DFT results

Ti3VCN3 in Amm2 was studied in GGA-PBE, where its calculated E_g equals 0.0 eV. Within revPBE, indium nitride (remark: without LO-TO splitting) is found to have a highest-frequency Γ mode without LO–TO splitting of 519 cm⁻¹. Experimentally, InN (F-43m) has a highest zone-centre phonon of 457 cm⁻¹ (film, Raman scattering). Within LDA (VWN), NiS in Fm-3m is found to have an electronic DOS in a window of about ±0.2 eV centered on the Fermi energy of 0.657 states/eV per atom and an avg. Fermi velocity v_F of 7.076 10⁵ m/s. A 2D sheet of HfSTe was studied in GGA-PBE, where its formation energy equals -1.0 eV atom⁻¹. Cd₃In₂SiO₈ in Cm (under biaxial strain of -2% in the (100) plane) was studied in MACE-MPA-0 (machine-learned potential), where its strain-induced change in total energy equals 8.003 meV per atom and its average in-plane stress (σ_xx + σ_yy)/2 (tensile > 0) equals -3.574 GPa. Within GGA-PBEsol, Pb₆S₃Se₂Te in P2/m (uniaxial strain ε = -3% along [100]) is found to have a cell parameter a of 7.203 angstrom, a lattice parameter b of 4.321 angstrom, a length of lattice vector c of 10.64 angstrom, a density of 8.148 g/cm^3, an average nearest-neighbour interatomic distance of 2.989 angstrom and a shortest S–X distance (X in the first shell) of 2.980 angstrom. the silver germanide Ag₃Ge in Pm3̄m was studied in GGA-PBE, where its density equals 9.193 g/cm^3, its average nearest-neighbour interatomic distance equals 2.936 angstrom, its cell parameter a equals 4.152 angstrom and its average distance from the Ag site to its 12 nearest neighbors equals 2.936 angstrom. lanthanum aluminate in I4/mcm was studied in GGA-PBE, where its static relative permittivity equals 30. Measurements on LaAlO3 (phase not stated) find a static permittivity of 25.1.